[SCAN+rVV10] trigonal Cd3Hg3S2Te4 (P3m1): computed energy band gap = 0.00 eV
[SevenNet-l3i5 (machine-learned potential)] C40 CrSi2 (P6_222), uniaxial [0001] strain of +1%: cell volume per atom = 11.9 Å³/atom [lab value: unstrained CrSi2 (P6422): volume = 12.02 Å³/atom (diffraction)]